Simulation summary

WC run on NiAs-type MoN [P63/mmc], +0.75% biaxial strain in the (11-20) plane finished: mean atomic volume = 10 A^3/atom [lab value: unstrained MoN (P63mc): volume = 10.01 Å³/atom (diffraction)]
DFT-PBEsol run on TiTaC2 [P4/mmm], on the lattice of VTaC2 finished: lowest zone-centre optic mode frequency (negative when imaginary) = 255.1 cm⁻¹
optB88-vdW run on rhombohedral Co3NiSi4 [R3], on the lattice of Co3PtSi4 finished: average DOS within approximately ±0.2 eV of the Fermi level = 0.414 states/eV per atom
DFT-PBE run on monoclinic Fe3Ni5PdPt3 [Pm], +0.5% uniaxial strain along [100] finished: distance from iron to the furthest atom in its first coordination sphere = 2.831 Å, avg. transverse strain εT = -0.158 %
DFT-PBEsol run on NbSeF2 [P4/mmm] finished: elastic Debye temperature θD = 385.1 K
vdW-DF run on Cs2Ni2Cl3I3 [Cm], spins alternating (001) planes finished: calculated bandgap = 0.9 eV
PBE+U run on TmEuNiAs2 [P63mc] finished: heat of formation = -1.1 eV/atom
GW (G0W0 from PBEsol) run on zincblende GeSi [F-43m] finished: calculated minimum vertical band gap = 2.554 eV
DFT-r2SCAN run on orthorhombic Fe2NiPt [Cmmm] (remark: doubtful: it includes the strain energy of another functional's geometry) finished: heat of formation = -0.2 eV/atom
DFT-r2SCAN run on monoclinic CdIn4Se8Zn [C2], -1% uniaxial strain along [001] finished: distance from selenium to the furthest atom in its first coordination sphere = 2.651 Å, avg. transverse strain εT = 0.237 %
DFT-HSE06 run on 1T-SSeSn, +0.5% biaxial strain in the (0001) plane finished: calculated minimum vertical band gap = 1.713 eV
DFT-r2SCAN run on cubic AgAlLi2 [F-43m] (remark: without LO-TO splitting) finished: highest optical phonon frequency at Γ = 394 cm⁻¹
MACE-MPA-0 (machine-learned potential) run on orthorhombic N3VW2 [Immm] (remark: not the ground state) finished: lowest zone-centre optic mode frequency (negative when imaginary) = -132.7 cm⁻¹
DFT-PBEsol run on hexagonal Ba6LiN2Na [P-6m2] finished: heat of formation = -0.3 eV/atom
vdW-DF-cx run on trigonal AuBBrN [P3m1] finished: ⟨vF⟩ = 2.004 10⁵ m/s
PET-OMat-S (machine-learned potential) run on FeCoPt3Ni3 [Pmm2] finished: heat of formation = -0.1 eV/atom